DFT results

With r²SCAN, we obtain for ZrAu4 (No. 87) (+1% isotropic strain within the (001) plane) a volume per atom of 18.1 Å^3/atom.
Calculations on B1 ScSe with SevenNet-0 (machine-learned potential) yield a volume per atom of 20.6 Å^3/atom. Experiment gives it a volume of 20.09 Å³/atom (diffraction).
Calculations on NbNiGe (No. 62) (-1% isotropic strain within the (001) plane) with GGA-PBEsol yield a volume per atom of 13.8 Å^3/atom.
Calculations on Pt2CoRu5Al8 (I4/mmm) (-2% biaxial strain in the (100) plane) with CHGNet 0.3.0 (machine-learned potential) yield a volume per atom of 13.4 Å^3/atom.